According to DD-RSH-CAM, CsPbBr3 (R-3c) has a calculated band gap of 3.40 eV.
According to EAM (force field), Co3Pt2 (P-3m1) has an elastic constant C44 of 63.72 GPa, a Poisson's ratio (Hill average) of 0.369, a longitudinal speed of sound in a polycrystal of 4.541 km/s, a transverse speed of sound in a polycrystal of 2.071 km/s and an elastic Debye temperature of 296.3 K.
At the r2SCAN meta-GGA level, WCu5 (Amm2) ((100) plane strained biaxially by -4.5%) shows a volume of 11.7 Å³/atom.
At the r2SCAN meta-GGA level, CrV2CN2 (Fmmm) shows a density of states within about 0.4 eV of the Fermi level of 0.533 states/eV per atom and a largest spin moment on one atom of 1.968 μB.
At the DFT (PBEsol) level, VO2 (Cmcm) ((001) plane strained biaxially by +1.5%) shows a volume of 11.7 Å³/atom. In experiments on unstrained VO2 (P21/c), the volume is 9.84 Å³/atom (diffraction).
According to DFT (PBEsol), TiVNbN3 (P3m1) has an energy of formation of -1.40 eV/atom.
According to PBEsol+DMFT, MnAl (Pm-3m) ((110) plane strained biaxially by +1%, remaining dimensions unchanged) has a largest lasting moment of a d shell in the paramagnet of 2.546 μB and a largest instantaneous moment of a d shell of 2.951 μB.
According to PET-MAD-S 1.6+D3(BJ) (machine-learned potential), MgHg3Se2Te2 (Cmm2) (remark: without LO-TO splitting) has a top optical phonon of 286 cm-1.